{"formula": "tetragonal Cl6Cs2CuMn", "sg": "I4/mmm, no. 139", "xc": "r2SCANh", "theoretical least direct gap [eV]": 1.44, "density [g/cm³]": 3.75, "energy above competing phases [meV/atom]": 19}
{"formula": "rhombohedral Co6Ga3GeMn6", "sg": "R-3m, no. 166", "xc": "r2SCAN", "shear modulus [GPa]": 71, "Young's modulus [GPa]": 184}
{"formula": "orthorhombic GeMnTb", "sg": "Pnma, no. 62", "xc": "r2SCAN", "volume [Å³/atom]": 20.1}
{"formula": "V5Ge3B", "sg": "P63/mcm", "xc": "r2SCAN", "energy of formation [eV/atom]": -0.50}
{"formula": "tetragonal Cu3PSe4", "sg": "I-42m, no. 121", "xc": "r2SCAN", "net moment [μB/atom]": 0.00}
{"formula": "monoclinic Al9Fe2", "sg": "P21/c, no. 14", "case": "(101) slab", "xc": "r2SCAN", "surface energy [J/m2]": 1.31}
{"formula": "hexagonal AlInO3", "sg": "P63/mmc, no. 194", "xc": "r2SCAN", "bulk modulus [GPa]": 208}
{"formula": "AgMg2GaTe4", "sg": "I-42m", "xc": "derived from DFT (r2SCAN)", "band gap of the r2SCAN run from which G0W0 starts [eV]": 1.78}
{"formula": "Fe2Ni", "sg": "P-3m1", "xc": "r2SCAN", "volume [Å³/atom]": 11.5}
{"formula": "orthorhombic Ag3PTe4", "sg": "Pmn21, no. 31", "xc": "G₀W₀@r2SCAN", "theoretical excess of the least direct gap over the band gap by G0W0, before the exciton [eV]": 0.00}
{"formula": "Ca2LaTaO6", "sg": "P21", "xc": "r2SCAN", "volume [Å³/atom]": 13.6}
{"formula": "Heusler Co2FeSi", "xc": "OFR2", "volume [Å³/atom]": 10.8}
{"formula": "orthorhombic AlInSr", "sg": "Pnma, no. 62", "xc": "r2SCAN", "density [g/cm³]": 4.64, "energy above competing phases [meV/atom]": 17, "cohesive energy [eV/atom]": 3.04, "states at Fermi level [per eV per atom]": 0.21}
{"formula": "monoclinic NiRh2Se4", "sg": "C2/m, no. 12", "xc": "r2SCAN", "volume [Å³/atom]": 18.4, "experimental value": "volume 17.75 Å³/atom (diffraction)"}
{"formula": "orthorhombic CoFe5Ga2", "sg": "Pbam, no. 55", "xc": "r2SCAN", "volume [Å³/atom]": 12.1}
{"formula": "tetragonal Fe16O47Sr16", "sg": "I4/mmm, no. 139", "xc": "r2SCAN+U", "theoretical band gap [eV]": 0.00}
{"formula": "tetragonal B4Ca2CoRu3", "sg": "P-4m2, no. 115", "xc": "r2SCAN", "volume [Å³/atom]": 14.8}
{"formula": "cubic As2Ni", "xc": "r2SCAN", "density [g/cm³]": 7.29, "energy above competing phases [meV/atom]": 18, "cohesive energy [eV/atom]": 3.73, "states at Fermi level [per eV per atom]": 0.22, "experimental value": "density 7.24 g/cm³ (pyrite, 298 K)"}
{"formula": "monoclinic B2MgO4", "sg": "C2/c, no. 15", "xc": "r2SCAN", "shear modulus [GPa]": 102, "Young's modulus [GPa]": 253}
{"formula": "monoclinic SrTe4Y2", "sg": "P2/m, no. 10", "xc": "r2SCAN+rVV10", "energy of formation [eV/atom]": -1.77}
{"formula": "triclinic ErPSe4", "sg": "P-1, no. 2", "xc": "r2SCAN", "density [g/cm³]": 5.04, "energy above competing phases [meV/atom]": -34}
{"formula": "trigonal Mg2Sb2Sr", "sg": "P-3m1, no. 164", "xc": "diffusion Monte Carlo on cohesion (with LDA's fixed nodes, against r2SCAN+rVV10)", "correction by diffusion Monte Carlo to the cohesive energy [eV per atom]": -0.21}
{"formula": "Sc2SiSe", "sg": "Cmcm", "case": "(010) surface", "xc": "r2SCAN+rVV10", "surface energy [J/m2]": 0.49}
{"formula": "monoclinic B2Fe5", "sg": "C2/c, no. 15", "xc": "r2SCAN", "largest atomic moment [μB]": 2.55, "magnetisation [T]": 1.98, "size of the spin polarisation at Fermi level [%]": 30, "lead of parallel spins over the best other order [meV per magnetic atom]": 157}
{"formula": "monoclinic Ca3O14Si4V2", "sg": "C2/c, no. 15", "xc": "r2SCAN+U", "bulk modulus [GPa]": 107}
{"formula": "tetragonal H6Mg2Sr", "sg": "P4/mmm, no. 123", "xc": "HSE06", "theoretical band gap [eV]": 3.77}
{"formula": "orthorhombic Mg3S4Zn", "sg": "Pmn21, no. 31", "xc": "r2SCAN", "volume [Å³/atom]": 21.9}
{"formula": "orthorhombic Al2GeMgN4", "sg": "Pmn21, no. 31", "xc": "HSE06", "theoretical band gap [eV]": 4.85}
{"formula": "orthorhombic STi2Zr", "sg": "Cmc21, no. 36", "xc": "r2SCAN", "volume [Å³/atom]": 16.7}
{"formula": "tetragonal CdMg3Te4", "sg": "P-4m2, no. 115", "xc": "HSE06", "volume [Å³/atom]": 34.2}
{"formula": "Hf4NiSi", "sg": "P4/mcc", "xc": "r2SCAN", "remark": "the magnetic order is undecided", "largest atomic moment [μB]": 0.05, "magnetisation [T]": 0.05, "size of the spin polarisation at Fermi level [%]": 9}
{"formula": "Ga2TeSe2", "sg": "I41md", "xc": "the RPA on a reaction (on r2SCAN's orbitals)", "energy to give off solid Se by the RPA [eV per Se atom]": 0.81}